DFT results

angelellite (Fe₄As₂O₁₁)
functional: r²SCAN+rVV10
remark: not the ground state
highest spin moment of any atom: 4.044 Bohr magnetons
measured: ordered moment = 3.34 μB (for Fe, neutron powder diffraction)

strontium iridium indium silicide Sr₂Ir₂InSi [P4mm], neutral Sr vacancy (9-fold site), 24-atom supercell, elemental reference states
functional: PET-OMAD-S (machine-learned potential)
E_form: 1.63 eV

Cd₂ZnSeTe₂ [Cm]
functional: PBEsol
heat of formation: -0.45 eV/atom

Ta-Co compound Ta₈Co [I4/mmm]
functional: EAM (force field)
atomic volume: 17.3 Å³/atom